Calculated properties

- Na2Ge2O5 [P21/c], (001) surface: r2SCAN meta-GGA surface energy 0.38 J/m²
- NbAsO4 [P21/c]: r2SCAN meta-GGA bulk modulus 62 GPa
- Ba4Cu3O6(O2) [Cmcm]: r²SCAN+U+rVV10 density 5.89 g/cm³, energy above competing phases 20 meV/atom
- MgTiSi₂Te₆ [R3, No. 146]: r2SCAN meta-GGA energy of formation -0.50 eV per atom
- AlOF [Pmn2₁, No. 31]: r2SCAN meta-GGA density 3.67 g/cm³, energy above competing phases 90 meV/atom, cohesive energy 5.91 eV/atom
- LiMgZr₂Pd₂ [P4mm, No. 99]: r2SCAN meta-GGA density 6.59 g/cm³, energy above competing phases -7 meV/atom, cohesive energy 4.32 eV/atom, states at Fermi level 0.41 per eV per atom
- HfTiGa4 [I-4m2], (116) surface: r2SCAN meta-GGA adsorption energy of whole N2 in r2SCAN -0.93 eV
- GdAlO₃ perovskite [Pnma, No. 62]: HSE06 hybrid DFT theoretical band gap 6.92 eV [experimental value: optical gap 7.08 eV (host exciton energy)]
- Sr-åkermanite (Sr₂MgSi₂O₇) [P-42₁m, No. 113]: r2SCAN meta-GGA density 3.68 g/cm³, energy above competing phases -18 meV/atom, cohesive energy 6.12 eV/atom
- Ta₄HgBi₂ [I4/mmm, No. 139], (001) face: r2SCAN meta-GGA surface energy 0.14 J/m²
- Ta₂Mo₂O₁₁ [C2/m, No. 12]: G0W0 with spin-orbit coupling theoretical band gap 3.04 eV
- ZrGaAl2 [I4/mmm], (213) surface: r2SCAN meta-GGA surface energy 1.65 J/m²
- Sr3Ru4O12 [I4/mmm]: r2SCAN meta-GGA volume 12.4 Å³ per atom
- ScZr₂As [P4₂/n, No. 86]: r2SCAN meta-GGA density 6.02 g/cm³, energy above competing phases -14 meV/atom, cohesive energy 5.42 eV/atom, states at Fermi level 0.62 per eV per atom
- NbV₇S₁₄ [P-3, No. 147]: r2SCAN meta-GGA (remark: the magnetic order is undecided) net moment 0.50 μB per atom
- CsRbAgTeBr [Cmc2₁, No. 36]: r²SCAN+rVV10 energy of formation -1.23 eV per atom